DFT results

YInGaN3, (100) film, about 11 Å thick (on the ordered crystal's own axes) | GGA-PBEsol | calculated VBM–CBM gap 1.26 eV
NiWP2 (No. 194) | HSEsol | calculated VBM–CBM gap 0.00 eV
CuGeSiP3 (No. 8), (010) facet, 3.7 Å thick film | HSE | calculated VBM–CBM gap 1.44 eV
Ag2RhCl6 (No. 148) | HSE06+D3(BJ) | calculated VBM–CBM gap 0.00 eV
copper indium ditelluride (No. 31) | HISS+SOC | calculated VBM–CBM gap 0.49 eV; vs experiment: CuInTe2 (I-42d): band gap 0.95 eV
HfZr2Se3Te2S (Cm) | HSE06+D3(BJ) | calculated VBM–CBM gap 0.32 eV
ZrTaN3 (No. 62), (100) facet, 5.7 Å thick film | GGA-PBEsol | calculated VBM–CBM gap 1.23 eV
BaSrCu2Si2 (P-3m1), (11-20) surface, 8.2 Å film | HSE | calculated VBM–CBM gap 0.00 eV
AuCuIn (No. 139), (001) facet, 20.4 Å thick film | HSE | calculated VBM–CBM gap 0.00 eV
ScB4 (P4/mbm) | r²SCAN | calculated VBM–CBM gap 0.00 eV
YScTe (No. 129), (100) facet, 6.3 Å thick film | GGA-PBEsol | calculated VBM–CBM gap 0.00 eV
Sr3In4Ge2 (No. 12) | BEEF-vdW | calculated VBM–CBM gap 0.00 eV
Pd13Si2 (No. 2) | HSE | calculated VBM–CBM gap 0.00 eV
VRu3 (No. 221) | HSE | calculated VBM–CBM gap 0.00 eV
CaRhPtGa2 (No. 129) | HSE | calculated VBM–CBM gap 0.00 eV
Na2HgSe2 (I4/mmm) | GGA-PBEsol | calculated VBM–CBM gap 1.02 eV